Relaxed structures from a DFT study of Nb on Ba's site in BaTiO3 (R3m)

They can include metastable forms and reference structures, such as a clean host or a free molecule. Learned potentials proposed many of the starting structures, and made any amorphous part.

A periodic cell (11 Ba, 1 Nb, 36 O and 12 Ti atoms, charge +2, net moment 1 μB), relaxed in DD-RSH-CAM with forces of up to 0.11 eV/Å left:
60
Lattice="-5.6797 6.5584 -4.6628 2.8399 8.198 4.6628 5.6797 6.5584 -4.6628" pbc="T T T"
Ba 0.061 9.864 -6.973
O 2.802 9.896 -7.001
O -2.893 9.804 -6.868
O 1.334 12.405 -6.903
Ti -0.041 13.138 -6.032
Ti -2.655 8.3 -5.85
Ba 2.858 11.482 -4.662
O 2.782 6.527 -4.604
O -2.996 6.551 -4.645
O -1.517 9.015 -4.576
O 1.315 9.039 -4.557
O 4.13 9.047 -4.58
O -0.013 11.428 -4.58
Ba -2.849 11.472 -4.643
O 4.242 13.946 -4.554
Ba 0.033 16.387 -4.647
O 2.927 16.464 -4.564
O 1.518 14.031 -4.542
Ti 5.573 9.649 -3.685
Ti 2.912 14.702 -3.572
Ti 0.123 9.925 -3.538
Ba 0.136 13.075 -2.414
O 4.205 5.745 -2.251
O -1.449 5.755 -2.287
Ba -2.865 8.193 -2.333
Ba 2.811 8.206 -2.34
O 1.397 10.642 -2.295
Ba 5.735 13.048 -2.339
O 2.862 13.102 -2.26
O 1.337 5.775 -2.224
O -0.029 8.131 -2.2
O 5.601 8.217 -2.175
O -4.126 10.724 -2.195
O 4.195 10.67 -2.223
O -1.431 10.765 -2.19
O 1.399 15.639 -2.219
O 4.332 15.598 -2.229
O -1.459 15.477 -2.14
O -2.794 13.326 -1.981
Ti 0.025 6.578 -1.283
Ti -2.803 11.357 -1.169
Ti 2.99 11.513 -1.206
Ti 5.743 16.229 -1.199
Nb -2.012 14.491 -0.546
Ba 0.046 9.814 0.003
O 4.217 12.28 0.037
Ba 2.865 14.76 -0.011
O 1.185 2.129 0.061
O 0.015 4.715 0.106
O 1.439 7.352 0.132
O 4.193 7.362 0.132
O 2.845 9.781 0.11
O 1.33 12.333 0.087
O 7.008 12.309 0.141
O -1.518 12.647 0.094
Ti 2.85 8.18 1.032
Ti 5.805 13.172 1.088
Ti 0.132 13.008 1.236
Ba 2.893 11.447 2.33
O 1.395 9.066 2.458

A periodic cell (11 Ba, 1 Nb, 36 O and 12 Ti atoms, charge +1), relaxed in DD-RSH-CAM with forces of up to 0.18 eV/Å left:
60
Lattice="-5.6797 6.5584 -4.6628 2.8399 8.198 4.6628 5.6797 6.5584 -4.6628" pbc="T T T"
Ba 0.039 9.895 -7.01
O -2.838 9.787 -6.896
O -1.456 12.291 -6.897
O -0.013 14.747 -6.888
O 1.486 17.227 -6.885
O 1.338 12.295 -6.844
Ti -0.051 13.156 -6.024
Ti 2.791 8.223 -5.797
Ti -2.647 8.296 -5.844
Ba 2.866 11.493 -4.698
Ba 0.04 6.553 -4.621
O -1.479 8.956 -4.581
O 1.403 8.985 -4.593
Ba -2.825 11.465 -4.637
O -1.424 13.94 -4.602
O 4.225 13.966 -4.57
Ba 0.052 16.382 -4.625
O 2.892 16.481 -4.563
O 2.75 6.523 -4.481
O 4.215 9.096 -4.506
O -0.023 11.346 -4.539
O 1.511 14.013 -4.544
Ti 5.675 9.765 -3.658
Ti -2.875 5.085 -3.605
Ti 0.123 9.881 -3.488
Ti 2.877 14.628 -3.509
O -1.619 5.764 -2.447
Ba 0.163 13.024 -2.426
Ba -0.029 3.367 -2.322
Ba -2.867 8.179 -2.327
Ba 2.864 8.211 -2.297
O 1.39 10.602 -2.317
O -2.791 13.085 -2.296
O 2.85 13.141 -2.293
Ba 5.684 13.065 -2.3
O -1.33 15.518 -2.278
O 1.313 5.756 -2.168
O -0.019 8.138 -2.223
O -1.426 10.645 -2.204
O 4.199 10.688 -2.16
O 4.427 15.543 -2.209
O 1.446 15.617 -2.202
O 5.686 17.884 -2.237
Ti -2.799 11.295 -1.165
Ti 0.128 6.662 -1.126
Ti 2.978 11.422 -1.1
Nb -2.424 14.513 -1.029
O -1.689 12.615 -0.094
O -0.348 14.782 -0.054
O 1.305 2.467 0.015
Ba 0.012 9.854 0.025
O 1.177 12.39 0.023
O -0.056 4.883 0.11
O 1.359 7.399 0.072
O 2.769 9.911 0.092
O 4.168 12.306 0.065
O 6.971 12.361 0.055
Ti 5.78 13.193 1.099
Ti 2.923 8.18 1.175
O 1.652 8.883 2.803

A periodic cell (11 Ba, 1 Nb, 36 O and 12 Ti atoms, charge +1), relaxed in DD-RSH-CAM with forces of up to 0.10 eV/Å left:
60
Lattice="-5.6797 6.5584 -4.6628 2.8399 8.198 4.6628 5.6797 6.5584 -4.6628" pbc="T T T"
Ba 0.046 9.852 -6.968
O 2.817 9.87 -6.992
O -2.891 9.79 -6.904
O 1.301 12.356 -6.915
O 1.458 17.277 -6.874
Ti -0.042 13.165 -6.011
Ti -2.701 8.306 -5.844
Ba 0.022 6.564 -4.663
Ba 2.855 11.47 -4.656
O -3.092 6.531 -4.607
O 2.796 6.562 -4.609
O -1.503 8.969 -4.612
O 1.351 9.036 -4.574
O 4.219 9.065 -4.606
O -0.047 11.393 -4.583
Ba -2.839 11.473 -4.642
O 1.468 13.999 -4.587
O 4.201 13.975 -4.585
Ba 0.032 16.384 -4.641
O 2.858 16.481 -4.584
Ti 5.634 9.76 -3.664
Ti 0.13 9.88 -3.53
Ti 2.864 14.628 -3.539
Ti -2.688 4.827 -3.392
Ba 0.135 13.038 -2.435
Ba 0.059 3.275 -2.308
O -1.5 5.731 -2.33
O 1.34 5.76 -2.27
O -0.046 8.148 -2.261
Ba -2.856 8.168 -2.333
Ba 2.85 8.23 -2.339
O 1.36 10.637 -2.329
Ba 5.692 13.07 -2.344
O 2.837 13.187 -2.325
O 4.182 5.754 -2.25
O 5.626 8.209 -2.213
O -1.488 10.719 -2.211
O 4.191 10.704 -2.243
O 1.338 15.611 -2.225
O 4.33 15.621 -2.227
O -2.81 13.253 -1.999
O -1.514 15.478 -2.019
Ti 0.119 6.618 -1.211
Ti -2.852 11.305 -1.175
Ti 5.741 16.264 -1.217
Ti 2.985 11.425 -1.1
Nb -2.059 14.322 -0.521
O 1.329 7.335 -0.008
Ba 0.019 9.816 -0.009
O 2.821 9.946 0.001
O 4.228 12.322 0.012
O 1.329 2.453 0.105
O -0.034 4.842 0.073
O 4.227 7.386 0.093
O 1.326 12.358 0.06
O 7.023 12.36 0.127
O -1.535 12.534 0.066
Ti 2.871 8.18 1.132
Ti 5.806 13.218 1.091
O 1.376 9.055 2.404

A periodic cell (11 Ba, 1 Nb, 36 O and 12 Ti atoms, charge +1, net moment 2 μB), relaxed in DD-RSH-CAM with forces of up to 0.16 eV/Å left:
60
Lattice="-5.6797 6.5584 -4.6628 2.8399 8.198 4.6628 5.6797 6.5584 -4.6628" pbc="T T T"
O 0.005 14.507 -7.19
O 1.354 12.377 -7.089
Ba 0.042 9.844 -6.968
O 2.777 9.885 -6.977
O -2.893 9.782 -6.892
Ti -2.721 8.274 -5.862
Ti 3.009 8.134 -5.756
Ti 0.008 13.125 -5.616
O 4.135 9.014 -4.669
O -0.01 11.472 -4.659
O -1.377 13.904 -4.729
O 1.342 13.903 -4.687
O 2.784 6.547 -4.62
Ba 0.023 6.561 -4.631
O -4.441 8.718 -4.579
O -1.532 9.02 -4.6
O 1.308 9.034 -4.576
Ba -2.8 11.486 -4.604
Ba 2.881 11.511 -4.589
O 4.217 13.941 -4.556
Ba 0.051 16.404 -4.593
O -3.024 6.59 -4.53
O 2.822 16.338 -4.487
Nb -4.876 6.858 -4.001
Ti 3.027 5.008 -3.552
Ti 0.136 9.836 -3.482
Ti -2.67 4.834 -3.354
Ti 5.689 9.956 -3.441
Ti 3.011 14.801 -3.435
O 4.216 5.657 -2.392
O 6.997 10.525 -2.355
O 1.336 10.622 -2.359
Ba 0.069 3.252 -2.279
O -1.473 5.714 -2.292
O 1.359 5.773 -2.259
O -0.019 8.175 -2.268
Ba 2.897 8.208 -2.294
O 4.263 10.605 -2.309
O 2.808 13.067 -2.28
Ba 5.723 13.144 -2.301
O -1.433 15.529 -2.276
O 4.212 15.536 -2.272
Ba -2.715 8.33 -2.159
Ba 0.05 13.139 -2.243
O 1.358 15.571 -2.183
O -1.491 10.742 -2.143
Ti 0.161 6.623 -1.187
Ti 2.963 11.493 -1.087
Ti -2.729 11.702 -1.12
O 0.026 4.807 0.049
O 1.359 7.354 -0.006
Ba 0.051 9.858 0.021
O 2.811 9.929 -0.035
O 6.978 12.243 0.033
O 4.192 12.276 -0.01
O -1.587 12.549 0.047
O 1.338 12.345 0.065
Ti 2.894 8.258 1.289
O 2.758 6.46 2.346
O 1.314 9.087 2.386

A periodic cell (12 Ba, 36 O and 12 Ti atoms), relaxed in DD-RSH-CAM with forces of up to 0.14 eV/Å left:
60
Lattice="-5.6797 6.5584 -4.6628 2.8399 8.198 4.6628 5.6797 6.5584 -4.6628" pbc="T T T"
O -2.862 9.769 -6.877
O 2.821 9.779 -6.881
Ba 0.067 9.864 -6.949
O 1.366 12.297 -6.872
O -0.014 14.686 -6.875
Ti -2.689 8.267 -5.811
Ti 2.985 8.261 -5.818
Ti 0.158 13.174 -5.802
Ba -5.61 6.577 -4.605
Ba 0.066 6.581 -4.611
O -1.482 8.974 -4.617
O 4.2 8.973 -4.613
O -0.02 11.424 -4.551
Ba -2.774 11.501 -4.616
Ba 2.914 11.495 -4.606
O 1.366 13.889 -4.607
Ba 0.068 16.415 -4.614
O -2.859 6.485 -4.54
O 2.817 6.496 -4.548
O 1.354 9.028 -4.542
O 4.2 13.937 -4.536
O 2.82 16.323 -4.54
Ti -2.683 4.981 -3.472
Ti 2.99 4.986 -3.485
Ti 0.146 9.91 -3.479
Ti 5.826 9.9 -3.476
Ti 2.989 14.823 -3.478
Ba 0.067 3.298 -2.279
O -1.471 5.694 -2.275
O 4.199 5.687 -2.289
Ba -2.774 8.215 -2.283
Ba 2.913 8.216 -2.281
O 1.353 10.614 -2.286
O 7.047 10.613 -2.276
Ba 0.067 13.141 -2.276
Ba 5.741 13.135 -2.281
O 4.205 15.539 -2.275
O 1.359 5.742 -2.212
O -0.02 8.132 -2.213
O -1.481 10.659 -2.219
O 4.199 10.659 -2.208
O -2.863 13.052 -2.218
O 2.819 13.05 -2.207
O 1.36 15.579 -2.209
Ti 0.151 6.625 -1.151
Ti -2.694 11.545 -1.156
Ti 2.994 11.543 -1.139
Ba 0.061 9.859 0.047
O -1.484 12.25 0.043
O 1.357 2.459 0.122
O -0.018 4.851 0.123
O 1.36 7.337 0.054
O 4.201 7.382 0.118
O 2.817 9.774 0.111
O 1.362 12.295 0.122
O 4.2 12.251 0.054
O 7.038 12.299 0.113
Ti 2.987 8.261 1.174
O 4.195 8.967 2.38
O 1.354 9.024 2.451

A periodic cell (11 Ba, 1 Nb, 36 O and 12 Ti atoms, charge +3), relaxed in HSE06:
60
Lattice="-5.6797 6.5584 -4.6628 2.8399 8.198 4.6628 5.6797 6.5584 -4.6628" pbc="T T T"
Ba 0.111 9.913 -6.99
O 1.354 12.457 -6.921
Ti -0.048 13.132 -6.007
Ba 2.824 11.525 -4.677
Ba 0.029 16.392 -4.657
O 2.792 6.517 -4.605
O -1.569 9.017 -4.577
O 1.262 9.011 -4.594
O 0.002 11.445 -4.616
Ba -2.844 11.475 -4.644
O 4.28 13.913 -4.578
O 2.987 16.467 -4.578
O 3.963 9.105 -4.533
O -1.495 13.878 -4.501
O 1.547 14.049 -4.534
Ti 5.366 9.665 -3.576
Ti 2.955 14.76 -3.613
Ti 0.133 9.93 -3.541
O -2.876 3.364 -2.375
Ba 0.177 13.047 -2.448
O 4.21 5.739 -2.26
O -1.447 5.771 -2.306
Ba -2.899 8.215 -2.344
Ba 2.763 8.177 -2.301
O 1.401 10.617 -2.325
Ba 5.742 13.045 -2.331
O 4.361 15.576 -2.259
O 1.528 15.667 -2.272
O 2.773 3.249 -2.208
O 1.329 5.779 -2.216
O -0.048 8.159 -2.223
O 4.224 10.635 -2.244
O -4.091 10.746 -2.183
O -1.41 10.826 -2.197
O 2.887 13.067 -2.243
O -1.338 15.462 -2.167
O 5.555 8.239 -2.078
O -2.797 13.423 -1.926
Ti -0.002 6.62 -1.301
Ti 0.311 16.468 -1.276
Ti -2.784 11.408 -1.17
Ti 2.984 11.547 -1.18
Ti 5.738 16.2 -1.168
Nb -1.948 14.637 -0.55
O -0.084 14.772 -0.097
Ba 0.074 9.826 0.006
O 4.213 12.26 0.038
Ba 2.896 14.74 -0.004
O 0.747 1.66 0.146
O 0.064 4.583 0.122
O 1.428 7.348 0.142
O 2.855 9.765 0.123
O 1.352 12.316 0.053
O -1.522 12.766 0.111
O 7.008 12.285 0.156
Ti 2.839 8.164 1.037
Ti 5.82 13.15 1.115
Ti 0.142 13.011 1.232
Ba 2.879 11.44 2.356
O 1.447 9.099 2.511

A periodic cell (11 Ba, 1 Nb, 36 O and 12 Ti atoms, charge +3), relaxed in DD-RSH-CAM with forces of up to 0.23 eV/Å left:
60
Lattice="-5.6797 6.5584 -4.6628 2.8399 8.198 4.6628 5.6797 6.5584 -4.6628" pbc="T T T"
Ba 0.117 9.916 -6.986
O -2.896 9.796 -6.87
O 1.331 12.467 -6.904
Ti -0.073 13.13 -6.012
Ba 2.821 11.526 -4.68
Ba 0.036 16.397 -4.664
O 2.79 6.506 -4.611
O -1.568 9.02 -4.584
O 1.247 9.018 -4.59
O -0.006 11.446 -4.612
O 4.287 13.916 -4.579
O 3.003 16.475 -4.572
O 3.932 9.084 -4.54
O -1.499 13.878 -4.498
O 1.566 14.067 -4.524
Ti 5.328 9.619 -3.584
Ti 2.967 14.767 -3.608
Ti 0.123 9.934 -3.546
Ba 0.188 13.049 -2.457
O -2.874 3.372 -2.382
O 4.197 5.742 -2.262
O -1.454 5.778 -2.303
Ba -2.904 8.219 -2.337
Ba 2.738 8.176 -2.298
O 1.394 10.621 -2.331
Ba 5.749 13.028 -2.338
O 4.361 15.575 -2.256
O 1.547 15.665 -2.276
O 1.311 5.781 -2.211
O -0.052 8.157 -2.224
O 4.208 10.62 -2.246
O -4.065 10.772 -2.153
O -1.402 10.835 -2.189
O 2.896 13.057 -2.245
O -1.326 15.474 -2.155
O 5.536 8.236 -2.078
O -2.776 13.445 -1.923
Ti -0.015 6.632 -1.308
Ti 0.333 16.465 -1.29
Ti -2.767 11.411 -1.152
Ti 2.991 11.54 -1.192
Ti 5.739 16.194 -1.178
Nb -1.93 14.637 -0.558
O -0.084 14.794 -0.098
Ba 2.822 4.913 0.019
Ba 0.083 9.827 0.003
O 4.217 12.248 0.024
Ba 2.904 14.74 -0.005
O 0.06 4.53 0.141
O 1.432 7.347 0.141
O 2.857 9.755 0.127
O 1.357 12.327 0.061
O -1.5 12.782 0.113
O 0.705 1.633 0.154
O 7.022 12.299 0.165
Ti 2.837 8.162 1.035
Ti 5.827 13.159 1.105
Ti 0.154 13.013 1.229
Ba 2.891 11.442 2.35
O 1.432 9.099 2.495
